Al$_{3}$As$_{2}$P (#164); vdW-DF (remark: doubtful); N(E) within ~0.2 eV of E$_{F}$: 0.405 states/eV per atom
Ir$_{2}$LaZn$_{2}$ (#139); r²SCAN; N(E) within ~0.2 eV of E$_{F}$: 0.405 states/eV per atom
AgAl (Cmmm); WC (remark: doubtful); N(E) within ~0.2 eV of E$_{F}$: 0.347 states/eV per atom
PtPdHgIn (Pmmm), at 8 GPa; SCAN+rVV10; N(E) within ~0.2 eV of E$_{F}$: 0.398 states/eV per atom; mean Fermi velocity ⟨v$_{F}$⟩: 7.240 10⁵ m/s
Pd$_{2}$PtW (#139), +4.5% biaxial strain in the (001) plane, other dimensions held; MS-B86bl; N(E) within ~0.2 eV of E$_{F}$: 0.702 states/eV per atom; mean Fermi velocity ⟨v$_{F}$⟩: 3.946 10⁵ m/s
CsCl-type AlRu, +1.5% shear strain between [001] and [110]; HSE06; N(E) within ~0.2 eV of E$_{F}$: 0.626 states/eV per atom; mean Fermi velocity ⟨v$_{F}$⟩: 6.742 10⁵ m/s; energy difference ΔE with respect to the unstrained lattice: 1.366 meV atom⁻¹; shearing stress: 2.174 GPa
CoV (#221); r2SCAN+SOC (remark: doubtful: the average over energy may be far from the value at the Fermi level itself, and can even change the other way); N(E) within ~0.2 eV of E$_{F}$: 0.522 states/eV per atom
GeLuPt$_{3}$ (#99); HSE12s; N(E) within ~0.2 eV of E$_{F}$: 0.314 states/eV per atom
RuTi$_{3}$Zn$_{2}$ (#123); r2SCAN+rVV10; N(E) within ~0.2 eV of E$_{F}$: 0.401 states/eV per atom
Pt$_{7}$Rh$_{2}$ (#162); HISS; N(E) within ~0.2 eV of E$_{F}$: 1.203 states/eV per atom
RuCu5 (P4/mmm); HSE06; N(E) within ~0.2 eV of E$_{F}$: 0.357 states/eV per atom
MgPt8 (I4/mmm); vdW-DF-cx; N(E) within ~0.2 eV of E$_{F}$: 0.987 states/eV per atom
MnFe2PdPt2 (P4mm), on the lattice of MnFe2PdNi2; r²SCAN; N(E) within ~0.2 eV of E$_{F}$: 0.479 states/eV per atom; spin polarization near the Fermi level: -42.90 %; polycrystalline shear modulus in the Voigt-Reuss-Hill approximation: 129.2 GPa; Young's modulus (Voigt–Reuss–Hill average): 344.4 GPa; C$_{11}$: 559.3 GPa; C$_{12}$: 161.3 GPa
CoAgSb6 (R-3); PBEsol; N(E) within ~0.2 eV of E$_{F}$: 0.601 states/eV per atom
NiAs-type PtSn (#194); PBEsol; N(E) within ~0.2 eV of E$_{F}$: 0.364 states/eV per atom; mean Fermi velocity ⟨v$_{F}$⟩: 9.816 10⁵ m/s; polycrystalline shear modulus in the Voigt-Reuss-Hill approximation: 47.54 GPa; Young's modulus (Voigt–Reuss–Hill average): 128.8 GPa; C$_{11}$: 186.5 GPa; C$_{12}$: 136.7 GPa
MnPd$_{8}$ (#139), -1% biaxial strain in the (110) plane; HSE12; N(E) within ~0.2 eV of E$_{F}$: 0.372 states/eV per atom; spin polarization near the Fermi level: -57.56 %; maximum atom-resolved spin moment: 4.467 μB
FeMnPtPd2Ni3 (Pm), at 4.5 GPa; r²SCAN; N(E) within ~0.2 eV of E$_{F}$: 0.719 states/eV per atom; spin polarization near the Fermi level: -58.96 %; maximum atom-resolved spin moment: 3.738 μB
Co$_{8}$Fe (#139), +2% uniaxial strain along [110]; r²SCAN; N(E) within ~0.2 eV of E$_{F}$: 0.676 states/eV per atom; spin polarization near the Fermi level: -62.55 %; maximum atom-resolved spin moment: 2.882 μB
Zr2MoAu (P4/mmm); M06-SX; N(E) within ~0.2 eV of E$_{F}$: 0.445 states/eV per atom; mean Fermi velocity ⟨v$_{F}$⟩: 6.672 10⁵ m/s
NpOs$_{2}$ (#227); WC; N(E) within ~0.2 eV of E$_{F}$: 1.411 states/eV per atom; maximum atom-resolved spin moment: 2.897 μB; vs experiment: ordered moment = 0.4 μB (polycrystal, for Np, Mössbauer hyperfine field)
Au$_{2}$CoPdSn$_{4}$ (#12), -2.4% biaxial strain in the (100) plane; PBEsol; N(E) within ~0.2 eV of E$_{F}$: 0.538 states/eV per atom; energy difference ΔE with respect to the unstrained lattice: 13.03 meV atom⁻¹; mean biaxial stress (tension positive): -4.064 GPa
AlV$_{5}$ (#12), on the lattice of Cr5Al; rev-vdW-DF2; N(E) within ~0.2 eV of E$_{F}$: 1.306 states/eV per atom
Cu$_{2}$PdSc$_{2}$ (#139); PBEsol; N(E) within ~0.2 eV of E$_{F}$: 0.451 states/eV per atom
cubic BaSrCaRuO6 (F-43m); PBEsol+SOC (remark: not the ground state); N(E) within ~0.2 eV of E$_{F}$: 0.486 states/eV per atom; maximum atom-resolved spin moment: 1.157 μB; largest orbital moment magnitude on any atom: 0.064 μB